{"formula": "Al₂NP", "sg": "#160", "case": "neutral N self-interstitial (Nᵢ), 28-atom supercell, +0.75% in-plane biaxial strain, (0001)-oriented in the ordered crystal's frame", "xc": "DFT-PBE", "remark": "doubtful", "calculated largest energy gap near the Fermi level [eV]": 0.220}
{"formula": "SrTiO3", "sg": "P4mm", "case": "Sc substituting for Ti, 25% Sc", "xc": "PBE0", "calculated largest energy gap near the Fermi level [eV]": 3.814, "calculated E_LUMO − E_HOMO [eV]": 0.000, "measured": "undoped SrTiO3 (perovskite): band gap 3.2 eV (approximate value)"}
{"formula": "ordered Zr₀.₅Ti₀.₅O₂", "sg": "#26", "case": "N atom occupying an O lattice site (NO) (next to 1 Ti and 2 Zr), sublattice concentration 1/16", "xc": "HSEsol", "calculated largest energy gap near the Fermi level [eV]": 2.288, "calculated E_LUMO − E_HOMO [eV]": 2.010, "net μ_spin per cell [μ_B]": 1, "max. atomic spin moment ms [μ_B]": 0.595, "measured": "undoped Zr0.5Ti0.5O2 (alloy, Pbcn): band gap 3.65 eV (diffuse reflectance at room temperature)"}
{"formula": "ordered Sn₀.₂₅Si₀.₇₅O₂", "sg": "#65", "case": "neutral vacancy on the O sublattice (VO) (next to 3 Si), 24 atoms per supercell", "xc": "HSE06@PBE", "calculated largest energy gap near the Fermi level [eV]": 3.410, "calculated E_LUMO − E_HOMO [eV]": 3.410}